Calculated properties

- Al$_{2}$W$_{2}$NbTi$_{3}$ in I4mm, #107: PET-OMAD-S (machine-learned potential) volume 16.0 Å³/atom
- MoTi$_{2}$Zr in P4/mmm, #123: r2SCAN volume 18.1 Å³/atom
- ordered Mg$_{0.25}$Zn$_{0.75}$ZrRh in I4mm, #107, -1.6% strain applied along the [001] axis: r2SCAN volume 16.6 Å³/atom
- cinnabar-type HgO: LDA volume 15.3 Å³/atom [observed: HgO (Imm2): volume 16.13 Å³/atom (diffraction)]